Simulation summary

We ran optB88-vdW on tetragonal CO2 (carbon dioxide) (P42/mnm, No. 136) (external pressure of 3 GPa) and found that its volume is 11.7 Å³/atom. When CO2 (Pa-3) at ambient pressure is measured, the volume is 14.82 Å³/atom (150 K, diffraction).
We ran r2SCAN+D3(BJ) on CH4N2O (P21212) (at 1 GPa) and found that its volume is 7.4 Å³/atom.
We ran SOGGA on hexagonal Zr4NiGaN2 (P-6m2, No. 187) (+0.75% (0001) biaxial strain) and found that its volume is 15.1 Å³/atom.
We ran HSE06 on rhombohedral Li6MoO6 (R-3, No. 148) and found that its volume is 9.3 Å³/atom.